Calculated properties

| crystal | space group | case | method | remark | result | experimental value |
|---|---|---|---|---|---|---|
| ordered Sn0.5Ge0.5O2 | I-4m2 | -1.2% uniaxial strain parallel to [001] | DFT-r2SCAN | - | lowest ω_opt(Γ) (< 0 if imaginary) 148.2 cm-1 | - |
| ordered NiGe0.125Si0.875 | Pm | biaxially strained by +3% in the (100) plane | SevenNet-0 (machine-learned potential) | - | strain-induced change in total energy 7.171 meV/atom; mean in-plane stress (negative in compression) 3.116 GPa | - |
| Al2Hf2O7 | C2/m | - | MACE-MPA-0 (machine-learned potential) | - | formation enthalpy -3.26 eV per atom | - |
| Ti-Ni-Cu compound Ti2NiCu | P21/m | -0.75% uniaxial strain parallel to [001] | EAM (force field) | - | strain-induced change in total energy 0.171 meV/atom; uniaxial tensile stress (negative in compression) -0.493 GPa | - |
| lead hafnium titanium oxide Pb2HfTiO6 | P4mm | biaxially strained by -0.75% in the (100) plane | PBEsol+U | - | volume 13.3 Å³/atom | - |
| P2OSe2 | P4/nmm | - | r²SCAN+rVV10 | doubtful | density of electronic states g(E) within roughly 0.2 eV on either side of the Fermi level 0.059 states/eV per atom | - |
| copper germanide | P-6m2 | biaxially strained by -0.75% in the (0001) plane | PET-OMat-S (machine-learned potential) | - | volume 13.2 Å³/atom | - |
| indium gallium phosphide In4Ga3P7 | R3m | - | GFN1-xTB (tight binding) | - | volume 24.4 Å³/atom | - |
| cobalt aluminate spinel | - | - | DFT-PBEsol | - | theoretical band-gap energy 0.84 eV | CoAl2O4 (Fd-3m): band gap 3.9 eV (powder, nanostructure, diffuse reflectance) |
| SnSi3C2Ge2 | Pmm2 | biaxially strained by +2.4% in the (100) plane | PBE+D3 | - | density of electronic states g(E) within roughly 0.2 eV on either side of the Fermi level 0.230 states/eV per atom | - |
| HfTi2VO8 | Pmmm | -2% uniaxial strain along [001] | DFT-PBE | - | volume 10.9 Å³/atom | - |
| cuprous oxide | Pn-3m | - | PET-MAD-S 1.6 (machine-learned potential) | without LO-TO splitting | top zone-centre optical mode 661 cm-1 | highest zone-centre phonon 605 cm⁻¹ (cuprite, single crystal, infrared reflectance with Kramers-Kronig transformation) |
| scandium gallium nitride Sc2GaN3 | I4/mmm | -3.6% uniaxial strain parallel to [001] | DFT-r2SCAN | without LO-TO splitting | top zone-centre optical mode 753 cm-1 | - |
| SnWO5 | I4mm | - | DFT-PBE | doubtful | m_h* (harmonic average over directions) 1.558 m_e | - |
| anti-Ruddlesden-Popper Ca4Sb2O | I4/mmm | - | WC | - | theoretical E_g^dir 1.107 eV | - |
| ordered W0.75Mo0.25O3 | P4mm | biaxially strained by -1.6% in the (001) plane | DFT-PBE | - | volume 14.2 Å³/atom | - |
| CaSrPb2O6 | P4/mmm | - | MACE-MPA-0 (machine-learned potential) | - | volume 15.5 Å³/atom | - |
| defect chalcopyrite cadmium indium telluride | - | uniaxially strained by +1.6% along [001], zero transverse strain | DFT (LDA) | - | m_h* (harmonic average over directions) 0.152 m_e | - |
| ordered CdTe0.5Se0.5 | P-4m2 | - | DFT-PBEsol | - | volume 31.1 Å³/atom | - |
| potassium silver bromide K2AgBr3 | P-3m1 | at the lattice parameters of K2AgCl3 | WC | - | theoretical band-gap energy 2.63 eV | - |
| cubic sodium bismuthide | - | - | PET-OMat-S (machine-learned potential) | - | bulk modulus B_0 19 GPa | - |
| cubic perovskite lead hafnate | - | - | DFT-r2SCAN | - | average electron effective mass 0.29 m_e | - |
| GeSi9C4 | Cm | +1% biaxial strain in the (100) plane | DFT-r2SCAN | - | volume 14.4 Å³/atom | - |
| Sb2AlAs3 | I-4m2 | - | DFT-PBE | without LO-TO splitting | top zone-centre optical mode 324 cm-1 | - |
| Ir-Co-Ni compound IrCo2Ni | P4/mmm | - | PET-OMat-S (machine-learned potential) | not the ground state | formation enthalpy 0.06 eV per atom | - |
| BiNb2SbS4 | P-3m1 | biaxially strained by +1% in the (0001) plane | PET-OMat-S (machine-learned potential) | - | strain-induced change in total energy 2.746 meV/atom; mean in-plane stress (negative in compression) 1.994 GPa | - |
| tin zinc sulfide SnZnS2 | P-6m2 | - | DFT (LDA) | - | volume 25.4 Å³/atom | - |
| WSO6 | P6/mmm | - | DFT (LDA) | - | density 5.200 g/cm³; mean nearest-neighbour distance 1.750 angstrom; lattice parameter a 7.039 angstrom; unit-cell parameter c 6.964 angstrom; average distance from the S site to its 6 nearest neighbors 1.768 angstrom | - |
| andalusite (Al2SiO5) | - | +4.5% uniaxial strain parallel to [001] | HSE06@PBE | - | theoretical band-gap energy 6.52 eV | unstrained Al2SiO5 (andalusite, Pnnm): band gap 9.2 eV (300 K, normal-incidence specular reflectance) |
| NbSiC2 | P3m1 | - | MACE-MPA-0 (machine-learned potential) | - | volume 12.3 Å³/atom | - |
| PbCdSSe | R3m | +3% biaxial strain in the (11-20) plane, other dimensions held | AM05 | - | theoretical band-gap energy 0.63 eV | - |
| Ga3AlAs2Bi2 | P3m1 | - | PET-MAD-S 1.6 (machine-learned potential) | without LO-TO splitting | top zone-centre optical mode 312 cm-1 | - |